PBEsol gives CuHg2GaTe3S [Cm] a volume of 28.0 Å³/atom.
HSE06 gives BaZnCdO3 [Imm2] a calculated band gap of 2.27 eV.
PBEsol gives TiFeO3 [Amm2] a volume of 11.4 Å³/atom. When TiFeO3 (R-3) is measured, the volume is 10.53 Å³/atom (diffraction).
HISS gives orthorhombic Sc₃As₂S [No. 71] (20 GPa) a volume of 16.7 Å³/atom.